First-principles data

With MACE-MPA-0+D3(BJ) (machine-learned potential), we obtain for BiSbOS2 (P4/nmm) a lowest optical-branch frequency at the BZ center (negative for an imaginary mode) of -61.85 cm^-1.
Calculations on hexagonal Al2CoSi (#194) with SevenNet-l3i5 (machine-learned potential) (remark: doubtful: the cell is unstable against strain in DFT) yield a B0 of 142 GPa.
Calculations on LiAuH2 (R-3m) with r²SCAN yield a conduction-band effective mass of 0.11 m_0.
Calculations on Lu2IrNi3 (R-3m) (on the lattice of Sc2IrNi3) with HSE (remark: without LO-TO splitting) yield a highest optical phonon frequency at Γ of 337 cm^-1.
Calculations on Ta2ZrMoP4 (Pmm2) with r²SCAN (remark: doubtful) yield a room-temperature resistivity of 46.5 micro-ohm cm.
Calculations on rhombohedral Hg4MgS4Se (#160) with HSE yield a computed min. direct gap of 0.781 eV.
With GGA-PBEsol, we obtain for monoclinic AgInO8Te2 (#12) an average volume per atom of 16.1 Å3/atom.
Calculations on TaTiHf4Si4 (P4/m) with r²SCAN+D3(BJ) yield a density of states within about 0.4 eV of the Fermi energy of 0.564 states/eV per atom.
Calculations on Cs2OsO2F4 (C2/m) (-1.2% uniaxial strain along [001]) with GGA-PBEsol (remark: doubtful) yield a mean clamped-ion dielectric constant of 2.787 and a direction-averaged n(0) of 1.669.
With MACE-MPA-0 (machine-learned potential), we obtain for monoclinic Cl4KRb2Tl (#10) (remark: without LO-TO splitting) a highest optical phonon frequency at Γ of 145 cm^-1.
With r²SCAN, we obtain for orthorhombic AlB2N3 (#44) (uniaxial [010] strain of -0.5%) an average volume per atom of 7.2 Å3/atom.
In the lab, Cu3N (cubic anti-ReO3, Pm-3m) shows a highest zone-centre phonon of 629.1 cm⁻¹ (film, FTIR reflectivity and transmissivity). Calculations on Cu3N (Pm-3m) (+1.5% biaxial strain in the (001) plane) with GGA-PBEsol (remark: without LO-TO splitting) yield a highest optical phonon frequency at Γ of 702 cm^-1.
Calculations on orthorhombic C2Ta2Ti (#71) with GGA-PBEsol yield a longitudinal acoustic velocity (polycrystalline average) of 5.899 km/s, a speed of sound (shear waves, polycrystal) of 3.321 km/s and a ΘD (elastic) of 474.2 K.
Calculations on orthorhombic C2La5SiSnY (#71) with r²SCAN yield an E_f of -0.53 eV atom⁻¹.
With r²SCAN, we obtain for RbK3Zn2As2H2 (Pm) a static dielectric constant κ of 9.2.
With HSE, we obtain for BeCd3S2Se2 (R3m) an average volume per atom of 19.5 Å3/atom.
With WC, we obtain for tetragonal BiScZr (#129) a density of states within about 0.2 eV of the Fermi energy of 0.920 states/eV per atom.
In experiments on unstrained Ge (4-layer polytype, P63/mmc), the highest zone-centre phonon is 299 cm⁻¹ (powder, Raman). With DFT-LDA, we obtain for hexagonal-diamond Ge (P63/mmc) (-1% uniaxial strain along [1-100]) (remark: without LO-TO splitting) a highest optical phonon frequency at Γ of 301 cm^-1.
With GGA-PBEsol, we obtain for tetragonal Ni6SnTa (#123) (remark: without LO-TO splitting) a highest optical phonon frequency at Γ of 262 cm^-1.
With DFT-LDA, we obtain for orthorhombic ordered Cs0.5K0.5S (#44) a computed min. direct gap of 1.832 eV.
With HSE06+BSE, we obtain for wurtzite-derived N3PZn2 (uniaxial [100] strain of +2%) a refractive index at 589 nm including excitonic effects of 2.356.
Calculations on TiO2-II (Pbcn) (-1.2% uniaxial strain along [010]) with PBEsol+U yield an energy relative to the unstrained structure of 1.081 meV per atom and an axial stress under uniaxial loading (tensile positive) of -2.692 GPa.
Calculations on trigonal Cu3In2O6Sc (#164) with AK13 yield a conduction-band effective mass of 0.58 m_0.
Calculations on orthorhombic La2Mg (#63) (under biaxial strain of -0.5% in the (001) plane) with r²SCAN (remark: without LO-TO splitting) yield a highest optical phonon frequency at Γ of 199 cm^-1.